Q: What does WC give for ZnCd2MgSe4 (I-4)?
A: The mh* (harmonic average over directions) is 0.259 m_e.

Task: estimate the DFT-PBE result for full-Heusler AlFe2Nb ((001) in-plane biaxial strain of +1.5%).
Answer: lowest zone-center optical phonon frequency (negative if imaginary) 215.9 1/cm

Q: What does GFN1-xTB (tight binding) give for BiSe2 (C2/m)?
A: The volume is 23.6 Å³ per atom.

Task: estimate the LDA (VWN) result for CoAl (R-3m) (-2% biaxial strain in the (0001) plane).
Answer: magnetic moment 0.00 μB/atom

Task: estimate the DFT (r2SCAN) result for V2LaRb2O7 (P-1).
Answer: magnetic moment 0.08 μB/atom

Q: What does DFT-PBE give for α-quartz SiO2 (P3221) (+2% biaxial strain in the (0001) plane)?
A: The volume is 13.9 Å³ per atom.
Measurements on unstrained SiO2 (P3121) find a volume of 12.58 Å³/atom (diffraction).

Q: What does DFT-PBEsol give for cubic perovskite RuCaO3?
A: The ΔHf is -1.79 eV/atom.

Q: What does DFT-PBEsol give for LiBrF6 (R-3) (remark: doubtful)?
A: The mh* (harmonic average over directions) is 6.438 m_e.

Task: estimate the DFT-PBE result for vacancy-ordered double perovskite Rb2SnBr6 (Fm-3m).
Answer: calculated density 3.839 g/cm³, nearest-neighbor distance averaged over all atoms 2.926 Å, unit-cell edge length a 11.00 Å and average distance from the Br site to its first coordination shell 2.651 Å
When it is measured, a = 10.678 Å (powder X-ray diffraction).

Q: What does DFT-PBE give for alpha-MnTe (P63/mmc)?
A: The ΔHf is -0.17 eV/atom.
Experiment gives it a formation enthalpy of -108.7 kJ/mol (298 K).

Q: What does DFT (r2SCAN) give for Al3GaIn2As6 (P3m1)?
A: The B0 is 68 GPa.

Q: What does DFT-PBEsol give for GaIn2P3 (I-4m2)?
A: The computed energy gap is 0.76 eV.

Task: estimate the DFT-PBE result for TlCu2Te2 (I4/mmm) ((001) in-plane biaxial strain of +0.5%).
Answer: strain along the (001) plane normal -0.472 %

Task: estimate the PET-OMat-S (machine-learned potential) result for fluorite-type SnO2.
Answer: volume 11.4 Å³ per atom
Experimentally, SnO2 (P42/mnm) has a volume of 11.92 Å³/atom (diffraction).

Task: estimate the MACE-MPA-0 (machine-learned potential) result for SnInHgAu2 (P-6m2).
Answer: shear modulus (VRH average) 8.55 GPa, Young's modulus (Voigt–Reuss–Hill average) 24.38 GPa, elastic stiffness c11 60.00 GPa, elastic stiffness c12 48.81 GPa, elastic stiffness c13 49.14 GPa and elastic stiffness c33 84.67 GPa

Task: estimate the DFT-PBE result for TiLi2O3 (C2/m) (ordered C2/m structure with 39% unlike-atom pairs).
Answer: ΔHf -2.45 eV/atom
Measurements on TiLi2O3 (A) find a formation enthalpy of -1670.7 kJ/mol (298 K).

Task: estimate the MACE-MPA-0 (machine-learned potential) result for ScGdO3 (Pmm2).
Answer: lowest zone-center optical phonon frequency (negative if imaginary) -110.2 1/cm

Task: estimate the DFT-PBEsol result for VHf3N4 (Pm-3m) (cell parameters taken from Hf3TiN4).
Answer: longitudinal wave speed cL in a polycrystal 6.416 km/s, polycrystalline transverse sound velocity 3.773 km/s and θD^el 561.4 K

Q: What does DFT (LDA) give for Y3Sc2B3N8 (Pm) (remark: doubtful)?
A: The mh* (harmonic average over directions) is 1.253 m_e.

Task: estimate the PET-OMat-S (machine-learned potential) result for WSiC2 (P3m1) (at 16 GPa).
Answer: volume 10.9 Å³ per atom

Task: estimate the DFT-PBEsol result for HgBe3S2Se2 (Pmm2).
Answer: lowest zone-center optical phonon frequency (negative if imaginary) 33.73 1/cm

Task: estimate the DFT-PBEsol result for Ag5Bi3Sb4 (Pmm2).
Answer: volume 24.2 Å³ per atom

Task: estimate the DFT-PBEsol result for Ga2PSb (P-4m2).
Answer: calculated density 5.037 g/cm³, nearest-neighbor distance averaged over all atoms 2.459 Å, unit-cell edge length a 4.076 Å, lattice parameter c 5.796 Å and ⟨d⟩ from the P site to its 4 NNs 2.414 Å

Task: estimate the DFT-PBE result for Hf2SnO6 (Immm).
Answer: volume 11.1 Å³ per atom

Task: estimate the WC result for Ti2SiSn (Pmmm) (cell parameters taken from Ti2SiGe) (remark: doubtful).
Answer: avg. Fermi velocity vF 3.682 10⁵ m/s

Task: estimate the DFT-PBEsol result for a free-standing 2D crystal of Mo3WO12 (+2% in-plane uniaxial strain perpendicular to the shortest lattice vector) (remark: doubtful).
Answer: IP 8.05 eV

Task: estimate the DFT-PBEsol result for Ge3Pb5O8 (Imm2).
Answer: volume 17.8 Å³ per atom

Q: What does r2SCAN+rVV10 give for Ni3PdGeSi3 (Pm) (+1% [010] uniaxial strain)?
A: The computed energy gap is 0.00 eV.

Q: What does PET-OMat-S (machine-learned potential) give for WHfN2 (P-6m2)?
A: The shear modulus (VRH average) is 190.1 GPa, the Young's modulus (Voigt–Reuss–Hill average) is 472.7 GPa, the elastic stiffness c11 is 561.0 GPa, the elastic stiffness c12 is 146.6 GPa, the elastic stiffness c13 is 185.5 GPa and the elastic stiffness c33 is 608.5 GPa.

Task: estimate the DFT-PBEsol result for Zr2BaPbO6 (P4/mmm).
Answer: computed energy gap 3.36 eV

Task: estimate the DFT-PBE result for Sr2ScS3F (I4mm) (remark: doubtful).
Answer: mh* (harmonic average over directions) 0.590 m_e

Task: estimate the WC result for gamma-TiH (P42/mmc) ((001) in-plane biaxial strain of -2.4%) (remark: doubtful).
Answer: elastic strain energy 7.500 meV atom⁻¹